How well do first-principles methods describe C16H12N2NiO8S4 (P-1)?

### Volume
| source | value | notes |
|---|---|---|
| r²SCAN+rVV10 | 10.95 Å³/atom | calculated |
| experiment | 11.45 Å³/atom | 173 K, diffraction |